{"compound": "Ta3Mo4", "space_group": "I4/mmm", "system": "(001) surface, 11.2 Å film", "method": "DFT (PBEsol)", "surface formation energy [J m⁻²]": 4.20}
{"compound": "Sn4Au", "space_group": "I4_1/a, No. 88", "method": "MACE-MPA-0 (machine-learned potential)", "volume per atom [Å3/atom]": 26.6, "lab value": "Sn4Au (Aea2): volume = 24.84 Å³/atom (diffraction)"}
{"compound": "ScBa3O", "space_group": "Pm-3m, No. 221", "method": "MACE-MPA-0 (machine-learned potential)", "B0 [GPa]": 23}
{"compound": "In4Ag", "space_group": "I4/m, No. 87", "method": "optB86b-vdW", "N(E) within ~0.2 eV of EF [states/eV per atom]": 0.464}
{"compound": "Pd2RhY3Mg3", "space_group": "P-62m, No. 189", "system": "(10-10) slab, film 19.0 angstroms in thickness", "method": "r2SCAN+D3(BJ)-ATM", "surface formation energy [J m⁻²]": 1.33}
{"compound": "Sc2Mo2C3", "space_group": "C2/m", "system": "(001) surface, 15.5 Å film", "method": "DFT (PBEsol)", "N(E) within ~0.2 eV of EF [states/eV per atom]": 0.537}
{"compound": "InLiI4O12", "system": "Ge-on-I substitution (GeI) (site 2 of 2) in a sheet, 1 out of 8", "method": "DFT (PBEsol)", "E_vac − E_CBM [eV]": 6.47}
{"compound": "V5S4", "space_group": "I4/m, No. 87", "method": "hybrid DFT (HSE06)", "N(E) within ~0.4 eV of EF [states/eV per atom]": 0.384}